First-principles data

* HfAg (P4/nmm): LAK average DOS within approximately ±0.2 eV of the Fermi level 0.541 states/eV per atom, ⟨v_F⟩ 4.400 10⁵ m/s
* ordered HfGe0.5Si0.5Se (P-4m2), on the lattice of Hf2GeSiTe2: GGA-PBEsol average DOS within approximately ±0.2 eV of the Fermi level 0.142 states/eV per atom
* ordered CoSi0.5Ge0.5 (P4/mmm), +1% uniaxial strain along [110]: GGA-PBEsol average DOS within approximately ±0.2 eV of the Fermi level 0.829 states/eV per atom, ⟨v_F⟩ 2.855 10⁵ m/s, spin polarization ratio near the Fermi energy -50.47 %, largest local magnetic moment (spin contribution) 0.587 μB
* WN (P63mc): SCAN average DOS within approximately ±0.2 eV of the Fermi level 0.671 states/eV per atom
* TiVGe2Si2 (C2), +3.6% shear strain between [010] and [100]: GGA-PBEsol average DOS within approximately ±0.2 eV of the Fermi level 0.356 states/eV per atom, ΔE vs. the undeformed cell 6.406 meV per atom, σ_shear 4.091 GPa
* WRuIrCo (Pmmm): GGA-PBE average DOS within approximately ±0.2 eV of the Fermi level 0.517 states/eV per atom, ⟨v_F⟩ 4.743 10⁵ m/s
* Hf2CN (R-3m): LDA average DOS within approximately ±0.2 eV of the Fermi level 0.228 states/eV per atom, ⟨v_F⟩ 8.877 10⁵ m/s
* Fe3Co3Si2 (R3m), -4.5% biaxial strain in the (0001) plane: LDA (remark: doubtful) average DOS within approximately ±0.2 eV of the Fermi level 0.469 states/eV per atom, spin polarization ratio near the Fermi energy -11.18 %
* RbZr2PCl6 (P4/mmm): r2SCAN+rVV10 average DOS within approximately ±0.2 eV of the Fermi level 1.209 states/eV per atom
* NiPt (Pm-3m): r²SCAN average DOS within approximately ±0.2 eV of the Fermi level 1.521 states/eV per atom
* Ge: LDA average DOS within approximately ±0.2 eV of the Fermi level 0.024 states/eV per atom
* In2B2N3As (Pmm2): GGA-PBE average DOS within approximately ±0.2 eV of the Fermi level 0.183 states/eV per atom
* Zn5Sn (R32), at 5 GPa: GGA-PBE average DOS within approximately ±0.2 eV of the Fermi level 0.268 states/eV per atom
* InGa3N3As (Amm2): r²SCAN average DOS within approximately ±0.2 eV of the Fermi level 0.057 states/eV per atom
* Ni2Ge (P63/mmc), at 10 GPa: LAK (remark: doubtful: the average over energy may be far from the value at the Fermi level itself, and can even change the other way) average DOS within approximately ±0.2 eV of the Fermi level 0.549 states/eV per atom
* ZrNbC2 (P4/mmm): vdW-DF average DOS within approximately ±0.2 eV of the Fermi level 0.332 states/eV per atom, ⟨v_F⟩ 6.405 10⁵ m/s, polycrystalline shear modulus in the Voigt-Reuss-Hill approximation 180.9 GPa, polycrystalline Young's modulus (Hill) 435.2 GPa, C11 471.2 GPa, C12 150.1 GPa; vs lab value: Zr0.5Nb0.5C (alloy, Fm-3m): Young's modulus = 451 GPa (before irradiation)
* NiPtTe2 (P-3m1), on the lattice of PdPtTe2: GGA-PBE average DOS within approximately ±0.2 eV of the Fermi level 0.681 states/eV per atom, ⟨v_F⟩ 4.693 10⁵ m/s
* ordered Si0.5Ge0.5SSe, ultrathin sheet: GGA-PBE average DOS within approximately ±0.2 eV of the Fermi level 0.189 states/eV per atom
* PdZnAl6 (Pmmm): r²SCAN average DOS within approximately ±0.2 eV of the Fermi level 0.325 states/eV per atom
* TaWRu3Co3 (P4mm), +1.5% biaxial strain in the (001) plane: r²SCAN average DOS within approximately ±0.2 eV of the Fermi level 0.816 states/eV per atom, ΔE vs. the undeformed cell 7.054 meV per atom, ⟨σ_∥⟩ (tension positive) 5.600 GPa
* Ti2PtSe2Te4 (P3m1): r²SCAN average DOS within approximately ±0.2 eV of the Fermi level 0.417 states/eV per atom
* L12 FeNi3 (Pm-3m), +1.5% uniaxial strain along [111]: GGA-PBE average DOS within approximately ±0.2 eV of the Fermi level 0.769 states/eV per atom, ⟨v_F⟩ 3.108 10⁵ m/s, spin polarization ratio near the Fermi energy -60.95 %, largest local magnetic moment (spin contribution) 2.908 μB, ΔE vs. the undeformed cell 2.239 meV per atom, stress along the uniaxial loading direction (positive for tension) 4.485 GPa; vs lab value: unstrained FeNi3 (Pm-3m): ordered moment = 2.97 μB (for Fe, neutron diffraction)
* K2NiF4-type Sr2VO4, +0.75% biaxial strain in the (110) plane: r²SCAN average DOS within approximately ±0.2 eV of the Fermi level 0.278 states/eV per atom, spin polarization ratio near the Fermi energy 97.83 %, largest local magnetic moment (spin contribution) 1.002 μB, ΔE vs. the undeformed cell 1.142 meV per atom, ⟨σ_∥⟩ (tension positive) 2.072 GPa
* HgSiN2 (P3m1), at 10 GPa: AM05 (remark: doubtful) average DOS within approximately ±0.2 eV of the Fermi level 0.075 states/eV per atom
* AgVP2 (R-3m): vdW-DF-C09 (remark: doubtful) average DOS within approximately ±0.2 eV of the Fermi level 0.333 states/eV per atom
* CoMn (P-6m2): GGA-PBEsol (remark: doubtful) average DOS within approximately ±0.2 eV of the Fermi level 1.344 states/eV per atom, ⟨v_F⟩ 3.062 10⁵ m/s
* HfVN2 (P4/mmm): r²SCAN (remark: not the ground state) average DOS within approximately ±0.2 eV of the Fermi level 0.341 states/eV per atom, ⟨v_F⟩ 4.714 10⁵ m/s, spin polarization ratio near the Fermi energy 44.79 %, largest local magnetic moment (spin contribution) 1.877 μB
* ordered AlAs0.2Sb0.8 (P4/mmm): LAK (remark: doubtful) average DOS within approximately ±0.2 eV of the Fermi level 0.411 states/eV per atom
* dhcp Pd, +3% biaxial strain in the (0001) plane, other dimensions held: revPBE+SOC average DOS within approximately ±0.2 eV of the Fermi level 2.309 states/eV per atom, ⟨v_F⟩ 2.008 10⁵ m/s
* SrZrC2I2 (Cm), +0.8% biaxial strain in the (001) plane: LDA average DOS within approximately ±0.2 eV of the Fermi level 0.349 states/eV per atom, ΔE vs. the undeformed cell 0.753 meV per atom, ⟨σ_∥⟩ (tension positive) 0.718 GPa
* NbRuRhCo (Pmmm), +4.5% biaxial strain in the (001) plane, other dimensions held: GGA-PBEsol average DOS within approximately ±0.2 eV of the Fermi level 1.030 states/eV per atom, ⟨v_F⟩ 3.555 10⁵ m/s, ΔE vs. the undeformed cell 92.84 meV per atom, ⟨σ_∥⟩ (tension positive) 22.55 GPa
* Nb: GGA-PBEsol average DOS within approximately ±0.2 eV of the Fermi level 1.479 states/eV per atom, ⟨v_F⟩ 5.731 10⁵ m/s